First-principles data

When Au1 Co2 Cu2 In1 in P3m1 is calculated with r²SCAN, the electronic density of states near the Fermi level (within about 0.2 eV) is 0.784 states/eV per atom, the spin polarization near the Fermi level is -60.71 % and the maximum local spin moment is 1.567 Bohr magnetons.
We ran r²SCAN on Cd1 Cs4 Ge2 Mg1 in C2/m and found that its hole effective mass m_h* harmonically averaged over directions is 0.756 m0, its Voigt–Reuss–Hill shear modulus is 5.42 GPa, its E_Hill is 14.22 GPa, its VRH Poisson's ratio is 0.311 and its longitudinal sound speed in the polycrystalline material is 2.219 km/s.
When Ti5Ga2N3 in R-3m (at 2 GPa) is calculated with r²SCAN, the relative volume change is -1.064 %.
We ran WC on As1 C1 Hf2 in P63/mmc (fixed Hf2CSb cell) and found that its electronic density of states near the Fermi level (within about 0.2 eV) is 0.584 states/eV per atom.
We ran HSE06 on Al5 Mo1 Nb1 Pt1 in Pmm2 and found that its V/N is 15.2 Å3/atom.
When Y5Rh2O12 in C2/m (at 16 GPa) is calculated with MACE-MPA-0 (machine-learned potential), the V/N is 12.3 Å3/atom.
Experimentally, C4H12Ag2N4O8Pt (P21/c) at ambient pressure has a volume of 10.39 Å³/atom (120 K, diffraction). When C4H12Ag2N4O8Pt in P21/c (at 1 GPa) is calculated with r²SCAN+D3(BJ), the V/N is 9.5 Å3/atom.
When WTa2Si2C5 in R3m is calculated with r²SCAN, the computed VBM–CBM gap is 0.00 eV.
When TlGaSeTe in R3m is calculated with LDA, the V/N is 29.2 Å3/atom.
We ran MACE-MPA-0 (machine-learned potential) on Cr2 Ge1 Mo1 in Ama2 (under biaxial strain of -2% in the (010) plane) and found that its strain energy is 12.46 meV atom⁻¹ and its mean in-plane normal stress in the tension-positive convention is -7.873 GPa.
We ran PBEsol on Ir1 Ni3 Si5 Ti3 in R3m (under biaxial strain of -1% in the (0001) plane) and found that its V/N is 14.4 Å3/atom.
We ran SevenNet-0 (machine-learned potential) on Ca1 O6 Rh2 Sr1 in C2/m and found that its bulk elastic modulus is 140 GPa.
We ran HSE06 on SnTiSe4 in P-42c (remark: doubtful) and found that its computed VBM–CBM gap is 0.42 eV.
We ran PET-OMat-S (machine-learned potential) on Y2Al3BN6 in R3 and found that its ΔH_f is -1.27 eV/atom.
Measurements on Fe3Se4 (monoclinic, pseudo NiAs type, C2/m) find an ordered moment of 2.27 μB (powder, for Fe, 4.2 K, Fe(2) site, 4(i), neutron diffraction). When triiron tetraselenide (Fe3Se4) in Fd-3m is calculated with r²SCAN (remark: not the ground state; doubtful: two programs disagree under PBEsol), the maximum local spin moment is 3.275 Bohr magnetons.
We ran SevenNet-l3i5+D3(BJ) (machine-learned potential) on Cl4 F1 Na5 in I4/mmm and found that its Voigt–Reuss–Hill shear modulus is 12.38 GPa, its E_Hill is 32.11 GPa, its elastic stiffness constant C11 is 38.84 GPa, its elastic stiffness constant C12 is 24.31 GPa, its elastic stiffness constant C13 is 10.55 GPa and its elastic stiffness constant C33 is 70.64 GPa.